DFT results

DFT (PBEsol) run on CaSe in P63/mmc, no. 194 finished: volume per atom = 31 Å^3/atom
DFT (PBEsol) run on MoW7 in Im-3m, no. 229 finished: N(E) within ~0.2 eV of E_F = 0.473 states/eV per atom
vdW-DF-C09 run on NaCl-type InTe, biaxial ε_∥ = -1%, (111) plane finished: N(E) within ~0.2 eV of E_F = 0.464 states/eV per atom, average Fermi velocity = 9.954 10⁵ m/s, mean in-plane stress (negative in compression) = -0.576 GPa
DFT (PBEsol) run on MoSi2-type TaNi2 finished: volume per atom = 13 Å^3/atom [experiment: volume 13.23 Å³/atom (diffraction)]